Calculated properties

Crystal	Symmetry	Case	Functional	Volume [Å3/atom]	measured
ZrPdSn	F-43m	-	PET-OMat-S (machine-learned potential)	21.7	volume 21.05 Å³/atom (diffraction)
EuCd₂SbAs	P3m1	1:1 superlattice	MACE-MPA-0 (machine-learned potential)	27.9	-
ordered In₀.₅Ga₀.₅P₀.₅As₀.₅	Pm	2:2 superlattice	DFT (PBE)	25.0	-
ordered Hf₀.₅Ti₀.₅NbSi₄	Amm2	-	DFT (PBEsol)	14.8	-
Hg2TeSe	P3m1	1 + 1 superlattice	r2SCAN meta-GGA	32.7	-
AlGaP2	P3m1	3 + 3 superlattice	PET-OMat-S (machine-learned potential)	20.9	-
ordered Al₀.₅Ga₀.₅N	P3m1	3:3 superlattice	DFT (PBEsol)	10.9	-
Mn2SbAs	P-6m2	1 + 1 superlattice	DFT (PBEsol)	16.9	-
AlGaPAs	R3m	-	GFN1-xTB (tight binding)	22.2	-
cubic SrTiO₃	Pm-3m	-	PET-MAD-S 1.6+D3(BJ) (machine-learned potential)	11.8	volume 11.85 Å³/atom (diffraction)
CuAu-type Ga₀.₅In₀.₅P	-	-	DFT (PBE)	23.5	-
Li2TaNbO6	R3	1 + 1 superlattice	DFT (PBEsol)	10.5	-